First-principles data

In5Au (C2/m, No. 12) was studied in r²SCAN, where its Au 5d contribution to N(EF) in states per eV per Au atom equals 0.079, its In 5s contribution to N(EF) in states per eV per In atom equals 0.10 and its In 5p contribution to N(EF) in states per eV per In atom equals 0.36. Zn4Ag2Sr3 (C2/m, No. 12) was studied in r²SCAN, where its C46 equals 1.9 GPa. Within r²SCAN, Ni20Zr6P13 (P-6, No. 174) is found to have a volume of 12.4 Å3/atom. When it is measured, the volume is 12.54 Å³/atom (diffraction). NiTm2BaO5 (Immm, No. 71) was studied in r2SCAN+U shifted to the HSE06 gap, where its zero-frequency electronic refractive index equals 2.01, its electronic contribution to the dielectric constant equals 4.04, its n at 589 nm equals 2.05, its double refraction at long wavelengths equals 0.030, its birefringence value (Δn) at λ = 589 nm equals 0.033 and its Abbe number (νd) equals 38. Within r²SCAN, AlNi4Y (Cmmm, No. 65) is found to have a C11 of 239 GPa, a C12 of 95.5 GPa, a C13 of 107 GPa, a C22 of 253 GPa, a C23 of 93.5 GPa and a C33 of 286 GPa. InAgBa4Se6 (P21/c, No. 14) was studied in r2SCAN+rVV10, where its EFG tensor eigenvalue Vzz for Ag equals -4.55 ×10²¹ V/m², its asymmetry parameter η of the Ag EFG tensor equals 0.28, its EFG tensor eigenvalue Vzz for In equals 1.26 ×10²¹ V/m², its asymmetry parameter η of the In EFG tensor equals 0.96, its absolute value of the nuclear quadrupole coupling constant of indium equals 23.4 MHz and its highest In NQR frequency equals 3.60 MHz. Sn6PdCa2 (Amm2, No. 38) was studied in r²SCAN, where its EFG tensor eigenvalue Vzz for Pd equals -4.18 ×10²¹ V/m², its asymmetry parameter η of the Pd EFG tensor equals 0.35, its absolute value of the nuclear quadrupole coupling constant of palladium equals 66.6 MHz and its highest Pd NQR frequency equals 19.5 MHz. Within r²SCAN, IrRh6Ni (P4/mmm, No. 123) is found to have a volume of 13.5 Å3/atom. Within r²SCAN, AuCu12Pd3 (P4/mmm, No. 123) is found to have a computed Eg (with SOC) of 0.00 eV. Na2TeF6 (P-31m, No. 162) was studied in r²SCAN, where its Eg (r2SCAN, no SOC) equals 4.49 eV. gamma-NaAsSe2 (Pc, No. 7) was studied in r2SCAN+rVV10, where its C44 equals 5.4 GPa, its C55 equals 5.4 GPa, its C66 equals 5.8 GPa, its C15 equals 0.6 GPa, its C25 equals 0.3 GPa and its C35 equals 0.9 GPa. Within r2SCAN+rVV10, C8H9BrO2 (Pnma) is found to have an electron occupation of the 4p subshell per bromine atom of 5.0 and a band center ε_4p − E_VBM of occupied Br states of -2.85 eV.